At the DFT-PBE level, Na2AlInSi4O12 (C2) (+2.4% (001) biaxial strain) shows an a-axis length of 10.04 angstrom, a unit-cell parameter b of 9.158 angstrom, a unit-cell edge length c of 5.369 angstrom, a D_calc of 3.506 g cm⁻³, an average nearest-neighbor distance of 1.750 angstrom and a minimum first-shell distance around Si of 1.605 angstrom.
At the DFT-PBEsol level, Sc2GaN3 (P3m1) (P3m1 order with 17% unlike pairs) shows an a-axis length of 3.409 angstrom, a unit-cell edge length c of 15.67 angstrom, a D_calc of 4.247 g cm⁻³ and an average nearest-neighbor distance of 2.022 angstrom.
At the DFT-PBE level, CdIn2GeO6 (P-6m2) (5 GPa) shows an a-axis length of 3.504 angstrom, a unit-cell edge length c of 12.33 angstrom, a D_calc of 6.468 g cm⁻³, an average nearest-neighbor distance of 1.999 angstrom, a minimum first-shell distance around Ge of 1.789 angstrom and a longest Ge–X distance (X = first-shell neighbor) of 2.023 angstrom.
At the DFT-PBEsol level, YScTa2Ga4As4 (C222) (-1% uniaxial deformation along [100]) shows an a-axis length of 8.744 angstrom, a unit-cell parameter b of 9.067 angstrom, a unit-cell edge length c of 5.163 angstrom, a D_calc of 8.716 g cm⁻³, an average nearest-neighbor distance of 2.686 angstrom and a minimum first-shell distance around Y of 2.764 angstrom.
According to DFT-PBE, RuCoNi2Si8 (P2/m) (-1.2% (001) biaxial strain) has an a-axis length of 6.671 angstrom, a unit-cell parameter b of 3.782 angstrom, a unit-cell edge length c of 6.827 angstrom, a D_calc of 5.142 g cm⁻³, an average nearest-neighbor distance of 2.328 angstrom and a minimum first-shell distance around Ni of 2.338 angstrom.
At the DFT-PBEsol level, Mg3Cd3Sb4 (P-42m) shows an a-axis length of 6.677 angstrom, a unit-cell edge length c of 6.532 angstrom, a D_calc of 5.116 g cm⁻³, an average nearest-neighbor distance of 2.860 angstrom, a minimum first-shell distance around Sb of 2.845 angstrom and a longest Sb–X distance (X = first-shell neighbor) of 2.897 angstrom.
According to PBE+D3(BJ), β-ReCl4 has an a-axis length of 6.100 angstrom, a unit-cell edge length c of 12.13 angstrom, a D_calc of 4.533 g cm⁻³, an average nearest-neighbor distance of 2.338 angstrom, a cell angle beta (conventional cell) of 96.42 deg and a minimum first-shell distance around Cl of 2.276 angstrom. In the lab, it shows a = 6.362, b = 6.273, c = 12.165 Å (X-ray diffraction, on the paper's own axes).
According to DFT-PBEsol, Pd4Ni3 (R-3m) (spin-paired calculation) has an a-axis length of 2.666 angstrom, a unit-cell edge length c of 44.05 angstrom, a D_calc of 11.06 g cm⁻³ and an average nearest-neighbor distance of 2.518 angstrom.
According to DFT-PBEsol, Re3Fe3Pt2 (Amm2) has an a-axis length of 4.226 angstrom, a unit-cell parameter b of 5.401 angstrom, a unit-cell edge length c of 9.244 angstrom, a D_calc of 17.57 g cm⁻³ and an average nearest-neighbor distance of 2.530 angstrom.
According to DFT-PBE, B6P5N (P31m) has an a-axis length of 5.365 angstrom, a unit-cell edge length c of 5.134 angstrom, a D_calc of 3.033 g cm⁻³ and an average nearest-neighbor distance of 1.804 angstrom.
According to PBE+U, AgCuV2O6 (Cmcm) has an a-axis length of 7.411 angstrom, a unit-cell parameter b of 7.683 angstrom and a unit-cell edge length c of 7.398 angstrom.
According to DFT-PBE, MnNiP (P-62m) has an a-axis length of 5.861 angstrom, a unit-cell edge length c of 3.459 angstrom, a D_calc of 7.000 g cm⁻³ and an average nearest-neighbor distance of 2.260 angstrom.
According to DFT-PBE, Pb2ZrTiO6 (Pmm2) has an a-axis length of 4.022 angstrom, a unit-cell parameter b of 7.965 angstrom, a D_calc of 7.479 g cm⁻³ and an average nearest-neighbor distance of 2.039 angstrom.
According to PBE+U, Eu5Co2C6 (R-3m) has an a-axis length of 5.509 angstrom and a unit-cell edge length c of 26.07 angstrom.
According to DFT-PBEsol, MgCu2-type ScNi2 has an a-axis length of 6.813 angstrom, a D_calc of 6.820 g cm⁻³, an average nearest-neighbor distance of 2.547 angstrom, a minimum first-shell distance around Ni of 2.409 angstrom and a longest Ni–X distance (X = first-shell neighbor) of 2.409 angstrom. Measurements on it find a = 6.906 Å (diffraction).
According to DFT-r2SCAN, KCdI3 (Pm-3m) has an a-axis length of 5.941 angstrom, a D_calc of 4.214 g cm⁻³, an average nearest-neighbor distance of 3.217 angstrom, a minimum first-shell distance around Cd of 2.971 angstrom and a longest Cd–X distance (X = first-shell neighbor) of 2.971 angstrom.